Calculated properties

We ran SCAN on rhombohedral Sc2InAlO6 (space group #146) and found that its volume is 11.0 Å3/atom.
We ran DFT-r2SCAN on Li-site Mn (MnLi) in trigonal lithium metaniobate (1 in 8) (remark: doubtful: the moment doesn't fit the electron count, so bands are partly filled on this k-mesh) and found that its M_tot per cell is 4.598 μB and its highest spin magnetic moment among all atomic sites is 4.439 μB.
We ran DFT-PBEsol on trigonal Te2MoO9 (space group #164) and found that its volume is 13.5 Å3/atom.
When rhombohedral CSi7 (11-20) (space group #160) (5.5 Å film) is calculated with PET-OMat-S (machine-learned potential), the E_surf is 1.03 J/m².
We ran RPBE on a neutral N self-interstitial (N_i) in hexagonal Nb3CN2 (space group #187) (24-atom cell, from the pure elements) (remark: doubtful: it includes the strain energy of another functional's geometry) and found that its E_form is 3.18 eV.
Measurements on CrSb2 (marcasite/loellingite type, Pnnm) find an ordered moment of 1.94 μB (for Cr, 4 K, neutron diffraction). We ran DFT-PBEsol on CuAl2-type chromium diantimonide (space group #140) and found that its density of electronic states g(E) within roughly 0.4 eV on either side of the Fermi level is 0.674 states/eV per atom, its spin polarization P close to the Fermi level is 18.96 % and its highest spin magnetic moment among all atomic sites is 1.983 μB.
When a neutral vacancy on the Cd sublattice (VCd) (site 2 of 2) in rhombohedral Cd2HgZn2S5 (space group #160) (30-atom cell, from the pure elements) is calculated with r2SCAN+rVV10 (remark: doubtful: it includes the strain energy of another functional's geometry), the E_form is 4.04 eV.
When monoclinic TiNbGe2Si2 (100) (space group #5) (6.4 Å film) is calculated with DFT-PBEsol, the E_surf is 1.95 J/m².
In the lab, K2SnTe3 (Cmce) shows a volume of 36.01 Å³/atom (170 K, diffraction). When orthorhombic K2SnTe3 (space group #64) is calculated with DFT-PBE, the volume is 37.8 Å3/atom.
When the (110) surface of TiHfCN (space group P4/mmm) (6.8 Å film) is calculated with DFT (LDA), the work function φ is 3.35 eV.
We ran DFT-r2SCAN on rhombohedral Sc2InGaN4 (space group #166) and found that its theoretical width of the largest electronic gap close to E_F is 2.099 eV and its theoretical E_gap (HOMO-LUMO) is 2.099 eV.
When tetragonal AgAu (space group #123) is calculated with DFT-PBE, the bulk modulus is 120 GPa.
We ran optB88-vdW on hexagonal Ti2SiGe (010) (space group #187) (3.5 Å film) and found that its work function φ is 4.34 eV.
When monoclinic Fe2TeSO8F2 (space group #5) is calculated with DFT (LDA) (remark: not the ground state; doubtful: it includes the strain energy of another functional's geometry), the E_f is -1.47 eV atom⁻¹.
When C-site Si (SiC) in hafnium indium carbide MAX phase (1 in 8) is calculated with SevenNet-l3i5 (machine-learned potential), the ΔE_sub is 2.01 eV.
We ran DFT-PBEsol on Zr-site Sc (ScZr) (next to 3 C and 3 N) in rhombohedral Hf2Zr2CN3 (space group #160) (1 in 8) and found that its ΔE_sub is -0.04 eV.